DFT results

Task: estimate the TPSS result for Mg3Hg2ZnTe6 (space group P3m1) (remark: doubtful: it includes the strain energy of another functional's geometry).
Answer: formation energy from the elements -0.6 eV per atom

Q: What does PET-OMAD-S (machine-learned potential) give for antiperovskite Sr3PbO (space group No. 221) (ε_biax = -1% in the (110) plane)?
A: The cell volume per atom is 26 Å³/atom.
In the lab, unstrained Sr3PbO (Pm-3m) shows a volume of 27.32 Å³/atom (diffraction).

Q: What does HSE06 give for InGa3P3As (space group No. 160) (ε_biax = -0.5% in the (0001) plane) (remark: without LO-TO splitting)?
A: The maximum zone-center phonon frequency (no LO-TO splitting) is 376 cm-1.

Q: What does r²SCAN give for Ti4AgInN2 (space group No. 187)?
A: The calculated bandgap is 0.0 eV.

Task: estimate the r²SCAN result for Al3InS6 (space group No. 8).
Answer: lattice constant a 12.58 Å, unit-cell parameter b 6.772 Å, c lattice constant 7.010 Å, calculated density 2.514 g/cm³, mean nearest-neighbour distance 2.256 Å and lattice angle β of the conventional cell 120.8 deg

Q: What does DD-r2SCANH give for AlNbO4 (space group F-43m)?
A: The calculated smallest direct gap is 9.272 eV.

Task: estimate the r²SCAN result for Pt7Au (space group No. 225).
Answer: cell volume per atom 16 Å³/atom

Q: What does PBEsol give for In2Al2AsP3 (space group No. 156)?
A: The formation energy from the elements is -0.3 eV per atom.

Task: estimate the PET-OMat-S (machine-learned potential) result for RhNiP (space group No. 216).
Answer: Hill shear modulus 62.12 GPa, E_VRH 169.4 GPa, C11 307.4 GPa, C12 157.2 GPa, C44 54.71 GPa and Voigt-Reuss-Hill Poisson ratio ν_VRH 0.364

Q: What does r²SCAN give for ScPt2Ag (space group I4/mmm) (on the lattice of ScPt2Zn)?
A: The mean nearest-neighbour distance is 2.767 Å and the Ag-site bond length averaged over the 12 nearest neighbours is 2.812 Å.

Q: What does MACE-MPA-0 (machine-learned potential) give for SrYO4 (space group No. 8)?
A: The lowest zone-center optical phonon frequency (negative if imaginary) is 98.95 cm-1.

Q: What does OFR2 give for Mg2Zr2Hg (space group No. 139)?
A: The formation energy from the elements is -0.1 eV per atom.

Q: What does PET-MAD-S 1.6+D3(BJ) (machine-learned potential) give for Mg8SeSTe6 (space group No. 6) (under uniaxial strain of +1% in the [010] direction)?
A: The E_strain is 0.387 meV/atom and the uniaxial stress (+ tensile, − compressive) is 0.404 GPa.

Task: estimate the rVV10 result for uzonite (As4S5).
Answer: calculated bandgap 1.4 eV

Q: What does HSEsol give for LuCuIn3 (space group I4mm)?
A: The near-Fermi-level density of states (DOS, window half-width ≈ 0.2 eV) is 0.194 states/eV per atom.

Q: What does r²SCAN give for BaS (space group No. 160)?
A: The cell volume per atom is 33 Å³/atom.
Measurements on BaS (Fm-3m) find a volume of 32.58 Å³/atom (diffraction).